[r2SCAN+rVV10] beta-SnF2 [P212121]: cell volume per atom = 17.0 A^3/atom [measured: volume = 18.11 Å³/atom (diffraction)]